Calculated properties

r2SCAN meta-GGA predicts that a sheet of ZrNCl (-1.5% uniaxial strain in its plane, at right angles to a shortest lattice vector) has a minimum optical phonon frequency ω<sub>min</sub> at the Γ point (imaginary modes negative) of 118.3 cm-1.
rSCAN predicts that CdMgSSe in P3m1 (+1.5% biaxial strain in the (11-20) plane, other dimensions held) has a CBM effective mass of 0.19 m₀.
DFT (PBE) gives tetragonal Ga1 N3 Sc2 in I4/mmm, tetragonal (same cell size and shape as Sc<sub>2</sub>InN<sub>3</sub>) a K<sub>0</sub> of 126 GPa.
PBE+D3(BJ) gives ZrMoPI in Pmm2 an a of 3.392 angstrom, a length of lattice vector b of 3.549 angstrom, a unit-cell edge length c of 6.805 angstrom, a crystallographic density D<sub>x</sub> of 6.994 g/cm3 and a mean NN distance of 2.641 angstrom.
r2SCAN meta-GGA predicts that tetragonal Th2 Zn1 in I4/mcm, tetragonal has a minimum optical phonon frequency ω<sub>min</sub> at the Γ point (imaginary modes negative) of 48.23 cm-1.
r2SCAN meta-GGA predicts that orthorhombic Bi1 Sb1 Se3 in Immm, orthorhombic has a formation energy per atom of -0.06 eV per atom.
LDA (VWN) predicts that VTaSe4 in P-6m2 has a magnetization M of 0.12 μ_B/atom.
PET-OMat-S (machine-learned potential) gives hexagonal Ni2In in P63/mmc an atomic volume of 14.0 Å3/atom. Experimentally, it has a volume of 12.97 Å³/atom (diffraction).
PET-OMat-S (machine-learned potential) gives hexagonal Ag1 La1 Zn1 in P-6m2, hexagonal (remark: without LO-TO splitting) an ω<sub>max</sub>(Γ) of 146 cm-1.
DFT-LDA predicts that Mo2Se3Te in P3m1 (remark: doubtful: it includes the strain energy of another functional's geometry) has a formation energy per atom of -0.58 eV per atom.
rev-vdW-DF2 gives trigonal Mo2 Se3 Te5 W2 in P3m1, trigonal (-1.6% equibiaxial strain in (0001)) an elastic strain energy of 6.983 meV/atom and a mean biaxial stress (tension positive) of -2.985 GPa.
r2SCAN meta-GGA gives rhombohedral As2 Ga4 N1 P1 in R3m, rhombohedral an a of 3.786 angstrom, a unit-cell edge length c of 37.09 angstrom, a crystallographic density D<sub>x</sub> of 5.125 g/cm3 and a mean NN distance of 2.242 angstrom.
HSE06@PBE gives trigonal cadmium metaarsenate in P-31m, trigonal a computed bandgap energy of 3.62 eV.
DFT (PBE) predicts that orthorhombic strontium titanate in Imma, orthorhombic (-2.4% (001) biaxial strain, out-of-plane dimension fixed) has an elastic strain energy of 19.10 meV/atom and a mean biaxial stress (tension positive) of -10.57 GPa.
r2SCAN meta-GGA predicts that La3Tl in Pm-3m has an electronic density of states near the Fermi level (within about 0.2 eV) of 1.411 states/eV per atom and an average electron speed at the Fermi level of 2.852 10⁵ m/s.
DFT (PBEsol) gives orthorhombic Ag1 Cu1 Ru2 in Pmmm, orthorhombic (remark: without LO-TO splitting) an ω<sub>max</sub>(Γ) of 239 cm-1.
PBE+D3 predicts that cubic Al1 Cu1 in Pm-3m, cubic (remark: doubtful: it includes the strain energy of another functional's geometry) has a formation energy per atom of -0.16 eV per atom. As measured, Al1 Cu1 (C2/m) has a formation enthalpy of -9.8 kcal/mol (298 K).
PET-MAD-S 1.6 (machine-learned potential) gives Sc4AlN5 in Immm (+1.6% biaxial strain in the (010) plane) an atomic volume of 11.0 Å3/atom.
rev-vdW-DF2 predicts that trigonal Mo1 Te4 Ti1 in P-3m1, trigonal (-3% equibiaxial strain in (0001)) (remark: doubtful) has an elastic strain energy of 15.74 meV/atom.
HSE06@PBE predicts that Sn3GeO8 in C2/m (-1.5% uniaxial strain along [100]) has a computed bandgap energy of 2.33 eV.
DFT (PBE) predicts that orthorhombic Al1 Ga1 Hf2 in Cmmm, orthorhombic has a maximum first-shell Ga–neighbour separation r<sub>max</sub> of 3.014 angstrom.
r2SCAN meta-GGA predicts that orthorhombic Hf1 Pb3 S9 Sn2 in Cmmm, orthorhombic has an a of 6.970 angstrom, a length of lattice vector b of 22.10 angstrom, a unit-cell edge length c of 4.903 angstrom, a crystallographic density D<sub>x</sub> of 5.832 g/cm3 and a mean NN distance of 2.580 angstrom.
DFT (PBEsol) gives YScAl2N4 in Pmm2 (-2.25% biaxial strain in the (100) plane, other dimensions held) a computed bandgap energy of 0.69 eV.
MACE-MPA-0 (machine-learned potential) predicts that Ga5Al5C6As2 in P3m1 has a Voigt–Reuss–Hill shear modulus of 38.30 GPa, an E<sub>VRH</sub> of 103.6 GPa, a second-order elastic constant C<sub>11</sub> of 164.6 GPa, a second-order elastic constant C<sub>12</sub> of 93.69 GPa, a second-order elastic constant C<sub>13</sub> of 83.95 GPa and a second-order elastic constant C<sub>33</sub> of 206.7 GPa.